Q: What does r2SCAN+rVV10 give for rhombohedral PdGaO<sub>2</sub> (R-3m, #166)?
A: The magnetization M is 0.00 μB/atom.

Task: estimate the r2SCAN+rVV10 result for monoclinic PbBrCl<sub>3</sub> (C2/m, #12).
Answer: D<sub>calc</sub> 4.55 g/cm3, formation energy ΔE<sub>cp</sub> relative to the most competing phases 33 meV/atom and atomization energy per atom 2.60 eV/atom

Task: estimate the r²SCAN result for tetragonal CuAlTe<sub>2</sub> (copper aluminum ditelluride) (P-4m2, #115).
Answer: lowest direct bandgap of the r²SCAN bands used as model input 1.13 eV
In the lab, CuAlTe2 (I-42d) shows a band gap of 2.06 eV.

Task: estimate the r2SCAN+rVV10 result for rhombohedral Pt<sub>2</sub>Te<sub>3</sub> (R-3m, #166).
Answer: maximum plasma frequency over all directions 4.08 eV and in-plane averaged ω<sub>p</sub> 4.08 eV

Q: What does r²SCAN give for trigonal ScBeAlSi<sub>2</sub> (P3m1, #156)?
A: The phonon-limited resistivity at 300 K along the most conductive direction (r2SCAN) is 22.36 μΩ-cm, the resistivity anisotropy ρ<sub>max</sub>/ρ<sub>min</sub> (r2SCAN) is 1.8, the phonon-limited resistivity at 77 K from the Ziman formula (r2SCAN) is 2.56 μΩ-cm, the temperature coefficient of the phonon-limited resistivity at 300 K is 0.41 % per K, the Drude mean free time of electrons at 300 K from the r2SCAN functional is 19.6 fs and the r2SCAN plasma frequency is 3.08 eV.

Q: What does r²SCAN give for LuBe2Si2 (I4/mmm)?
A: The D<sub>calc</sub> is 5.84 g/cm3, the formation energy ΔE<sub>cp</sub> relative to the most competing phases is 148 meV/atom, the atomization energy per atom is 4.52 eV/atom and the Fermi-level density of states is 0.31 per eV per atom.

Task: estimate the r²SCAN result for hexagonal ordered BSe<sub>0.5</sub>S<sub>0.5</sub> (P6<sub>3</sub>mc, #186).
Answer: m*<sub>e</sub> along the lightest axis 0.34 m_0, electron effective mass in the heaviest direction 1.69 m_0, electron effective mass for density of states calculations 3.31 m_0, energy separation to the next conduction band at the CBM 0.32 eV, minimum energy separation to the next conduction band for states near the CBM 0.00 eV and effective hole mass m<sub>h</sub>* along the direction of smallest mass 0.31 m_0

Q: What does r2SCAN+rVV10 give for LiNbO3-type magnesium titanate?
A: The D<sub>calc</sub> is 3.95 g/cm3, the formation energy ΔE<sub>cp</sub> relative to the most competing phases is 21 meV/atom and the atomization energy per atom is 6.33 eV/atom.
Experiment gives MgTiO3 (R-3) a density of 3.91 g/cm³ (single crystal, synthetic crystals, specific gravity).

Task: estimate the HSE06 result for orthorhombic CsRbPb<sub>2</sub>F<sub>6</sub> (Amm2, #38).
Answer: theoretical minimum direct band gap 4.82 eV

Q: What does vdW-DF-cx, at 0 K, by one route give for monoclinic NbOCl<sub>2</sub> (niobium oxide dichloride) (C2, #5)?
A: The P<sub>sp</sub> is 22.9 μC/cm2.

Task: estimate the r²SCAN result for K2SnO2 (Pbcn).
Answer: formation enthalpy -1.54 eV/atom

Task: estimate the r2SCAN+rVV10 result for monoclinic HgSn<sub>2</sub>S<sub>5</sub> (P2<sub>1</sub>/m, #11).
Answer: electron effective mass for density of states calculations 1.09 m_0, m*<sub>e</sub> along the lightest axis 0.56 m_0, electron effective mass in the heaviest direction 0.91 m_0, energy separation to the next conduction band at the CBM 0.71 eV, DOS effective mass m<sub>d</sub>* for holes 2.06 m_0 and effective hole mass m<sub>h</sub>* along the direction of smallest mass 0.38 m_0

Task: estimate the r2SCAN+rVV10 result for orthorhombic KAg<sub>5</sub>Se (Cmcm, #63).
Answer: current spin polarization P (majority minus minority) 0.0 %, rms electron velocity at the Fermi level 8.85 10⁵ m/s, lowest plasma frequency ω<sub>p</sub> along any direction 0.88 eV, ρλ product 34.9 10⁻¹⁶ Ω m², resistivity–mean free path product along the most favorable axis 23.1 10⁻¹⁶ Ω m² and ρ<sub>0λ</sub> along the worst transport axis 238.9 10⁻¹⁶ Ω m²

Q: What does Boltzmann equation in PET-MAD, on a structure that the potential relaxed and DFT didn't give for tetragonal NaAuF<sub>4</sub> (sodium tetrafluoroaurate) (I4/mcm, #140) (temperature: 300)?
A: The off-diagonal fraction κ<sub>OD</sub>/κ<sub>L</sub> at 300 K (phonon Boltzmann transport, MLFF) is 13 %, the relative weight of the four-phonon channel in the scattering of phonons that carry heat, from MLIP-based Boltzmann transport at 300 K is 18 % and the phonon MFP at 50% of cumulative κ<sub>L</sub> at 300 K from the Boltzmann transport equation with an MLIP is 7.8 nm.

Task: estimate the linear response in PBEsol result for tetragonal Zr<sub>4</sub>RhCu (I422, #97).
Answer: EPC constant λ 0.91

Task: estimate the HSE06 result for NaLi2Sb (I-4m2).
Answer: theoretical VBM–CBM gap 1.22 eV

Q: What does G0W0 with spin-orbit coupling give for monoclinic Na<sub>2</sub>Pb<sub>2</sub>O<sub>3</sub> (C2/c, #15)?
A: The theoretical VBM–CBM gap is 3.89 eV.

Task: estimate the linear response in PBEsol result for TaNb (Cmmm).
Answer: EPC constant λ 1.10
Measurements on TaNb (alloy, Im-3m) find an electron–phonon coupling constant of 0.708 (by McMillan's formula).

Q: What does r²SCAN give for hexagonal MgTaON (P6<sub>3</sub>mc, #186)?
A: The atomic volume is 10.1 Å³ per atom.

Task: estimate the r2SCAN+rVV10 result for stannite Cu<sub>2</sub>HgGeS<sub>4</sub>.
Answer: theoretical minimum direct band gap 0.32 eV
In the lab, Cu2HgGeS4 (high-temperature orthorhombic, Pmn21) shows a band gap of 1.6 eV.

Q: What does r2SCAN+rVV10 give for tetragonal K<sub>5</sub>(CN<sub>2</sub>)<sub>2</sub>(N<sub>3</sub>) (I4/mmm, #139)?
A: The formation enthalpy is -0.52 eV/atom.

Q: What does r2SCAN+rVV10 give for rhombohedral Ba<sub>2</sub>Zn<sub>3</sub>I (R-3m, #166)?
A: The magnetization M is 0.00 μB/atom.

Task: estimate the HSE06+D3 result for rhombohedral CdGeTe<sub>2</sub> (R-3m, #166).
Answer: atomic volume 25.8 Å³ per atom

Q: What does r²SCAN give for NaAsF6 (R3)?
A: The static ε<sub>r</sub> is 3.2.